DFT results

We ran PET-OMat-S (machine-learned potential) on BaSr2In3Sn3H3 (R3) and found that its G_VRH is 21.82 GPa, its Hill-averaged Young's modulus is 54.09 GPa, its highest phonon frequency at q = 0 for the cell used in the calculation is 1081 cm^-1, its energy of mixing ΔE_mix (reference states: BaInSnH and SrInSnH, both in space group P3m1) is 0.460 meV per atom, its Poisson's ratio (Hill) is 0.240 and its longitudinal wave velocity of the polycrystalline aggregate is 3.422 km s⁻¹.
When I6Sn2V (C2/m) is calculated with DFT-LDA, the V/N is 36.0 A^3/atom.
When MgHgTe2 (Pmn21) (on the lattice of MgCdTe2) is calculated with HSE, the calculated Eg (direct) is 1.299 eV.
We ran DFT-LDA on HgLi2SeSnTe3 (Cm) (remark: doubtful) and found that its conduction-band effective mass is 0.09 m₀.
We ran HSE on LaPt4Al3 (R-3m) and found that its V/N is 17.6 A^3/atom.
When Ag2CdS4Ti (I-4) is calculated with r²SCAN, the low-frequency dielectric constant is 11.1.
When stannite Cu2ZnGeS4 (I-42m) (+2.4% uniaxial strain along [001]) is calculated with HSE, the calculated VBM–CBM gap is 1.70 eV. Measurements on unstrained Cu2ZnGeS4 (stannite, I-42m) find a band gap of 2.25 eV (300 K, direct).
We ran r²SCAN on WPtAg (P4/nmm) and found that its enthalpy of formation is -0.12 eV/atom.
We ran GGA-PBEsol on VPt3 (Fmmm) and found that its net spin moment is 0.12 μB/atom. As measured, VPt3 (Cu3Au type, Pm-3m) has a saturation moment per atom of 0.0253 μB (atomically ordered).
When Cl2MnO2Sr2 (I4/mmm) (under uniaxial strain of -0.8% in the [001] direction) is calculated with GGA-PBEsol, the net spin moment is 0.60 μB/atom.
We ran GGA-PBEsol on GaAl4P4Bi (R3m) and found that its enthalpy of formation is -0.33 eV/atom.
We ran HSE on Ba4BrIP2 (P2/m) and found that its calculated VBM–CBM gap is 1.92 eV.
When Ag2Ga2SSe3 (C2) (+1.6% biaxial strain in the (001) plane) is calculated with GGA-PBEsol, the lowest Γ-point phonon frequency excluding acoustic modes (imaginary reported as negative) is 29.28 cm^-1.
We ran HSE on BaNaO6ScW (F-43m) and found that its calculated Eg (direct) is 3.775 eV.
When GdPt5Al2 (I4/mmm) is calculated with PET-OMat-S (machine-learned potential) (remark: without LO-TO splitting), the top zone-centre optical mode is 337 cm^-1.
We ran MVS on RbLiO (F-43m) and found that its energy at which optical absorption first reaches 10 per micrometre is 3.629 eV, its optical reflectance for 589 nm light is 9.205 %, its 589 nm refractive index is 1.871, its absorption index k at 589 nm is 0.000, its 193 nm refractive index is 1.756 and its absorption index k at 193 nm is 0.374.
When HfInNV (P-3m1) is calculated with mBEEF, the enthalpy of formation is -0.85 eV/atom.
We ran PET-MAD-S 1.6 (machine-learned potential) on BiCuFSr (P4/nmm) and found that its lowest Γ-point phonon frequency excluding acoustic modes (imaginary reported as negative) is 46.44 cm^-1.
When Mg2NbPd3 (P4/mmm) (-1% (100) biaxial strain) is calculated with MACE-MPA-0 (machine-learned potential), the E_strained − E_unstrained is 1.941 meV per atom and the average in-plane stress (tensile positive) is -1.905 GPa.
When AgBaCuGeSn (Imm2) is calculated with GGA-PBEsol (remark: without LO-TO splitting), the top zone-centre optical mode is 195 cm^-1.
We ran r²SCAN on LaMg4Y (F-43m) (remark: without LO-TO splitting) and found that its top zone-centre optical mode is 318 cm^-1.
We ran vdW-DF-C09 on barium metaniobate (C2/m) and found that its V/N is 15.4 A^3/atom. Experimentally, BaNb2O6 (P21/c) has a volume of 13.86 Å³/atom (diffraction).
We ran MACE-MPA-0 (machine-learned potential) on Sr2CaTe3 (P-3m1) and found that its incompressibility is 34 GPa.
When O6SSiSr (P312) is calculated with HSE, the conduction-band effective mass is 0.58 m₀.
We ran MACE-MPA-0 (machine-learned potential) on Al5CuY (P4/mmm) and found that its G_VRH is 57.86 GPa, its Hill-averaged Young's modulus is 139.9 GPa, its elastic stiffness c11 is 156.9 GPa, its elastic stiffness c12 is 32.60 GPa, its elastic stiffness c13 is 43.67 GPa and its elastic stiffness c33 is 169.6 GPa.
When AsMgPSi (I2_12_12_1) is calculated with GGA-PBEsol, the calculated VBM–CBM gap is 1.09 eV.
When MoNbPd (P4/nmm) (-1% (001) biaxial strain) is calculated with PBEsol+SOC, the mean density of states in a window of roughly ±0.2 eV centred on EF is 0.675 states/eV per atom.
When LaMg6Zr (P4/mmm) is calculated with BLYP, the calculated VBM–CBM gap is 0.00 eV.
We ran r²SCAN on IrMgZn (Amm2) and found that its lattice constant a is 4.274 Å, its lattice parameter b is 3.066 Å, its unit cell dimension c is 13.37 Å, its mass density is 10.68 g/cm³ and its average nearest-neighbor distance is 2.659 Å.
When AsCa2ClMg2Se2 (Imm2) is calculated with GGA-PBEsol, the average ε∞ is 6.641 and the isotropically averaged refractive index n(λ → ∞) is 2.577.
We ran SOGGA on GaIrS (Pmn2_1) (remark: doubtful) and found that its low-frequency dielectric constant is 28.0.
When AuSbSn2 (R-3m) is calculated with r²SCAN, the lowest Γ-point phonon frequency excluding acoustic modes (imaginary reported as negative) is 74.35 cm^-1.